Computed values

AM05 run on CsNaPbF6 (P312), neutral interstitial H atom, 27-atom cell finished: total spin moment per cell = 1 Bohr magnetons, maximum site-projected spin moment = 0.264 Bohr magnetons
HISS run on SrS3 (Aea2), (100) face, 13.5 Å film finished: ionization potential (IP) = 5.41 eV
HSE06 run on MgHgZn2Te4 (P3m1), (11-20) surface, 6.6 Å film finished: calculated smallest valence-to-conduction band gap at the same k-point = 2.570 eV
PET-OMAD-S (machine-learned potential) run on ordered Hf0.25Zr0.75PtPd2 (I4/mmm) finished: bulk modulus B0 = 193 GPa
HSE06 run on RuOsTe4 (P2/m), neutral vacancy on the Ru sublattice, 24-atom cell finished: calculated maximum gap around the Fermi energy = 0.472 eV, calculated energy of the lowest unoccupied state relative to the highest occupied state = 0.000 eV
PBEsol run on WPd4 (I4/m) finished: electronic density of states near the Fermi level (within about 0.4 eV) = 0.695 states/eV per atom
HSE06 run on MgCd2Te2Se (P1) finished: mean interatomic distance between selenium and its 4 nearest neighbouring atoms = 2.658 angstrom
r2SCAN run on Mg2Cr2O7 (C2/m), (110) surface, 14.8 Å film finished: maximum site-projected spin moment = 1.472 Bohr magnetons
HISS run on CaCoNiGe2 (I-4m2) finished: electronic density of states near the Fermi level (within about 0.4 eV) = 0.330 states/eV per atom, DOS spin polarization near EF = 5.40 %, maximum site-projected spin moment = 1.778 Bohr magnetons
LDA run on MgGa2 (Fd-3m), neutral vacancy on the Mg sublattice, 48-atom cell (remark: doubtful) finished: electronic density of states near the Fermi level (within about 0.4 eV) = 0.448 states/eV per atom
HSE06 run on Co2AuSi4 (R-3m), substitutional As on the Si site (10-fold site), 1 in 16 finished: substitution energy = 0.50 eV
r2SCAN run on WNi2 (P6/mmm), neutral interstitial C atom, 36-atom cell finished: maximum displacement of a host atom from its unrelaxed position = 0.098 angstrom
LDA+SOC run on Ga (Cmcm) finished: electronic density of states near the Fermi level (within about 0.2 eV) = 0.354 states/eV per atom, mean Fermi velocity ⟨vF⟩ = 13.46 10⁵ m/s
r2SCAN run on TiPd2Au4 (C2/m) finished: cell parameter a = 9.172 angstrom, b-axis lattice constant = 3.919 angstrom, unit-cell edge length c = 6.423 angstrom, density ρ = 15.21 g/cm3, average nearest-neighbour interatomic distance = 2.778 angstrom, ∠(a, c) of the conventional cell = 97.58 °
r2SCAN run on Si4CGe3 (C2), neutral interstitial C, 64-atom cell, from the pure elements finished: ΔEf = 2.85 eV
evGW0@PBEsol run on ordered ZnTe0.2S0.4Se0.4 (P1) finished: calculated electronic band gap = 2.77 eV
LDA run on Bi4Si3O12 (I-43d), Sc substituting for Bi, 1 in 8 finished: calculated maximum gap around the Fermi energy = 3.821 eV, calculated energy of the lowest unoccupied state relative to the highest occupied state = 3.821 eV; vs experiment: undoped Bi4Si3O12 (I-43d): optical gap 4.35 eV (single crystal, transmission cut-off wavelength)
PBEsol run on ordered Al0.5Ga1.5SSe2 (P1) (remark: doubtful: it relaxed to a cell whose proportions differ from the given one's by over 8%) finished: mh* (harmonic average over directions) = 1.040 mₑ, modulus of rigidity (Hill average) = 20.89 GPa, Young's modulus (Voigt–Reuss–Hill average) = 51.56 GPa, Γ-point frequency of the computational cell's topmost phonon branch = 470.8 cm⁻¹, ΔE_mix vs. Imm2 Ga2SSe2 and Imm2 Al2SSe2 = 1.733 meV atom⁻¹, Poisson's ratio νH in the Hill approximation = 0.234
PBEsol run on CdSnO3 (P21/m) finished: E_f = -1.41 eV/atom
HSE06 run on NbNiB2 (Pnma) finished: electronic density of states near the Fermi level (within about 0.4 eV) = 0.265 states/eV per atom
HISS run on Pb3SnSe4 (I4/mmm) finished: calculated smallest valence-to-conduction band gap at the same k-point = 0.283 eV
HSE06 run on Zn2OS (I-42d), (110) face, 5.2 Å film finished: average nearest-neighbour interatomic distance = 1.996 angstrom, slab thickness between the outermost nuclei = 4.371 angstrom, minimum distance between any two atoms = 1.869 angstrom
HSE06 run on Ti4WRu3 (P4/mmm), (110) face, 8.6 Å film finished: work function φ = 4.68 eV
HISS+SOC run on PbSn2Te3 (Immm), (010) face, 9.5 Å film (remark: doubtful: it includes the strain energy of another functional's geometry) finished: surface energy σ = 0.23 J/m²